When wurtzite zinc sulfide (started as wurtzite) is calculated with PBE, the formation energy per atom is -0.80 eV atom⁻¹. Measurements on ZnS (phase not stated) find a formation enthalpy of -48.5 kcal/mol, or -1.05 eV/atom (298 K). We ran LDA on B4N3P [Pmm2] (remark: without LO-TO splitting) and found that its highest optical phonon frequency at Γ is 1561 cm^-1. When Al4TeSeS2 [P3m1] is calculated with PBE+D3(BJ) (remark: doubtful), the c is 16.16 angstrom. We ran PBEsol on Hf3V2N5 [R-3m] (+3% biaxial strain in the (0001) plane) and found that its volume is 10.6 Å^3/atom. When a sheet of NbSe2 (+2.4% uniaxial strain in its plane, at right angles to a shortest lattice vector, other dimensions held) is calculated with GFN1-xTB (tight binding), the DOS within ~0.2 eV of EF is 1.603 states/eV per atom, the strain energy Es is 2.295 meV per atom and the uniaxial stress (tension positive) is 0.886 N/m. When NaBaTiBiO6 [F-43m] is calculated with PBE+U (remark: doubtful), the hole conductivity effective mass (directional harmonic mean) is 1.318 m0. When PbH2GeO4 [I-42d] (at 6 GPa) is calculated with r²SCAN, the volume is 11.0 Å^3/atom. We ran PBEsol on Ti2TaNbN4 [P2/m] (at 4 GPa) and found that its DOS within ~0.2 eV of EF is 0.432 states/eV per atom. When GaSc5N6 [Amm2] (-1.5% biaxial strain in the (001) plane, other dimensions held) is calculated with GLLB-SC, the calculated bandgap energy is 2.26 eV. When TiSn2Se6 [P-3m1] is calculated with PBE+rVV10L (remark: doubtful: so small a gap may close between the k-points), the calculated bandgap energy is 0.03 eV. We ran GLLB-SC on a 2D form of W3S5Se (+2.25% uniaxial strain along a shortest lattice vector) and found that its electron band mass is 0.29 m0. When ReO3-type tungsten trioxide is calculated with PBE, the crystallographic density Dx is 6.892 g cm⁻³, the average nearest-neighbor distance ⟨dNN⟩ is 1.911 angstrom, the unit cell dimension a is 3.823 angstrom and the min. NN distance for W is 1.911 angstrom. In the lab, WO3 (Pm-3m) shows a = 3.772 Å (powder). In the lab, WO3 (P21/c) shows a density of 7.16 g/cm³ (specific gravity). When WP (tungsten phosphide) [Fm-3m] is calculated with r²SCAN, the DOS within ~0.2 eV of EF is 0.968 states/eV per atom, the mean Fermi speed is 5.834 10⁵ m/s and the E − E(WC-type) is 858.8 meV per atom. We ran rSCAN on a 2D form of HfSSe (+0.75% biaxial strain in its plane) and found that its electron band mass is 0.44 m0. When YSc2N3 [P4/mmm] is calculated with r²SCAN, the formation energy per atom is -2.08 eV atom⁻¹. We ran PBEsol on ScGaN2 [Imma] and found that its relative energy E_rel (reference: P4/mmm ordering) is -31.65 meV per atom. When LaAs3O8 [Cm] is calculated with WC (remark: doubtful), the hole conductivity effective mass (directional harmonic mean) is 3.687 m0. When IrCoSi2 [P21] (+2.4% uniaxial strain along [001]) is calculated with MACE-MPA-0 (machine-learned potential), the volume is 12.2 Å^3/atom. We ran PBEsol on HgZn3Se2Te2 [Pmm2] (+1.5% uniaxial strain along [100]) (remark: without LO-TO splitting) and found that its highest optical phonon frequency at Γ is 207 cm^-1. We ran PBEsol on CuSbS2 (copper antimony disulfide) [Pnma] (+1% uniaxial strain along [001], other dimensions held) and found that its strain energy Es is 0.493 meV per atom and its uniaxial stress (tension positive) is 0.941 GPa. We ran PBE+D3(BJ) on Mo4S4SeTe3 [Cm] (+0.8% biaxial strain in the (100) plane) (remark: doubtful: the gap is so narrow that the bands may be inverted) and found that its electron band mass is 0.62 m0. When SnGe4STe4 [R3m] (+2.4% biaxial strain in the (0001) plane) is calculated with rev-vdW-DF2, the calculated bandgap energy is 0.57 eV. We ran SCAN on YScAlN3 [C2/m] and found that its hole conductivity effective mass (directional harmonic mean) is 0.423 m0. When HfZrN2 [P4mm] is calculated with PBEsol, the DOS within ~0.4 eV of EF is 0.305 states/eV per atom.